Computed values

tetragonal BiCuBaAs (space group P4/nmm, #129) by r2SCAN+D4 → average DOS within approximately ±0.4 eV of the Fermi level 0.514 states/eV per atom
tetragonal Ni₄YbP₂ (space group P4₂/mnm, #136) by MACE-MPA-0 (machine-learned potential) → enthalpy of formation -0.79 eV per atom
tetragonal RbBrF (space group I4/mmm, #139) by hybrid DFT (HSE06) → compression modulus 19 GPa
monoclinic BiSb₂GaTe₆ (space group Cm, #8), 2D form, 1-layer by rVV10 → electron affinity χ 4.63 eV
tetragonal GaCd₂CuTe₄ (space group I-42m, #121), neutral antisite Ga on the Cu sublattice (GaCu), 32 atoms per supercell by hybrid DFT (HSE06) → calculated largest energy gap near the Fermi level 0.776 eV, calculated HOMO-LUMO gap 0.000 eV
Ni6Zn2Ge (space group P-62m) by vdW-DF2 → average DOS within approximately ±0.2 eV of the Fermi level 0.705 states/eV per atom
trigonal Al₄In₂As₅Sb (space group P3m1, #156), Al-site Ge (GeAl) (site 2 of 4), 1/16 substitution by DFT (PBEsol) (remark: doubtful: the moment doesn't fit the electron count, so bands are partly filled on this k-mesh) → net μ_spin per cell 0.722 μ_B, largest on-site spin moment 0.109 μ_B
monoclinic Ga₂In₂STe₅ (space group Cm, #8), neutral vacancy on the In sublattice (VIn) (next to 1 S and 3 Te), 30-atom supercell, elemental reference states by SG4 (remark: doubtful: it includes the strain energy of another functional's geometry) → formation enthalpy 1.34 eV
tetragonal Rh₄TiZr₃(110) surface (space group P4/mmm, #123), 11.0-Å-thick slab by hybrid DFT (HSE06) → average DOS within approximately ±0.2 eV of the Fermi level 0.637 states/eV per atom
monoclinic Na₆AsPS₈ (space group Pm, #6) by N12 (remark: doubtful) → harmonic mean of the directional hole effective masses 5.306 mₑ
orthorhombic FeLiO₃(100) surface (space group Pnna, #52), 7.1-Å-thick slab by PET-OMat-S (machine-learned potential) (remark: not the ground state) → surface energy per unit area 0.82 J/m2
L12 NbRu3 (space group Pm-3m), As substituting for Nb, 1 in 8 by optB88-vdW (remark: doubtful: it includes the strain energy of another functional's geometry) → energy of substitution 1.88 eV
trigonal Zn₈Zr₃Sc (space group P3m1, #156), Zr-site Hf (HfZr) (next to 12 Zn and 4 Zr), 1/9 substitution by DFT-LDA (remark: doubtful: it includes the strain energy of another functional's geometry) → energy of substitution 0.18 eV
Rb4AuBr3 (space group Cmmm), neutral Au vacancy, 32-atom cell by DFT (PBEsol) → net μ_spin per cell 1 μ_B, largest on-site spin moment 0.021 μ_B
orthorhombic Al₂Ni₂TaTiSi₂ (space group Pmm2, #25) by optB86b-vdW → average DOS within approximately ±0.4 eV of the Fermi level 0.714 states/eV per atom
orthorhombic Ru₆TiSi₅(010) surface (space group Cmmm, #65), 12.4-Å-thick slab by DFT (r2SCAN) → surface energy per unit area 1.65 J/m2
tetragonal MnCsF₄ (space group P4/n, #85) by hybrid DFT (HSE06) → calculated largest energy gap near the Fermi level 4.050 eV, calculated HOMO-LUMO gap 4.050 eV, largest on-site spin moment 3.455 μ_B [observed: ordered moment 4 μB (for Mn, 2.2 K, neutron powder diffraction)]
tetragonal IrHf₂(100) surface (space group I4/mmm, #139), 6.5-Å-thick slab by SG4 → average DOS within approximately ±0.2 eV of the Fermi level 1.045 states/eV per atom
monoclinic PdV₅ (space group C2/m, #12), Pd-site Ag (Ag_Pd), 1/4 substitution by hybrid DFT (HSE06) → average DOS within approximately ±0.4 eV of the Fermi level 0.652 states/eV per atom
orthorhombic NiFeY₂Ge₄ (space group Amm2, #38) by DFT (PBEsol) → lowest Γ-point phonon frequency excluding acoustic modes (imaginary reported as negative) 41.27 1/cm
CaNi2SiAs (space group I4mm), (100) surface, 6.0 Å film by DFT (r2SCAN) → workfunction 3.91 eV
orthorhombic CuZr₂Si₄ (space group Cmcm, #63) by DFT (PBEsol) → calculated bandgap 0.00 eV
rhombohedral KNCO (space group R3m, #160) by HISS → calculated Eg^dir 6.712 eV
La2Pd2SiAs (space group P-6m2) by r2SCAN+SOC (remark: doubtful: it includes the strain energy of another functional's geometry) → enthalpy of formation -1.19 eV per atom